We ran vdW-DF on a (100) slab of D022 Al3V in I4/mmm (5.7 Å thick film) and found that its magnetic moment is 0.16 μ_B/atom.
We ran DFT (LDA) on the (001) surface of monoclinic GaAlO3 in C2/m (11.0 Å film) and found that its surface formation energy is 2.39 J/m2.
When WMo3 in R-3m is calculated with MACE-MPA-0 (machine-learned potential), the atomic volume is 15.8 A^3/atom.
We ran PBE+D3(BJ) on Ag replacing Zn in ZnSiSb2 in R3m (1/7 substitution) and found that its energy of substitution is 0.78 eV.
We ran DFT (LDA) on intermetallic Hf2ZrAl in Pmm2 and found that its atomic volume is 19.7 A^3/atom.
We ran PBE+D3(BJ) on a two-dimensional structure of lanthanum scandium telluride LaScTe3 in P3m1 (N = 3 layers) (remark: doubtful) and found that its vacuum work function is 4.15 eV.
When a sheet of Sb8Se6Te3S3 is calculated with DFT (LDA) (remark: doubtful), the CBM depth below vacuum is 4.38 eV.
As measured, Al2Pt (Fm-3m) has a formation enthalpy of -252 kJ/mol (quoted from the de Boer and Pretorius compilations). When fluorite-type Al2Pt in Fm-3m is calculated with DFT-PBEsol, the formation enthalpy is -0.88 eV atom⁻¹.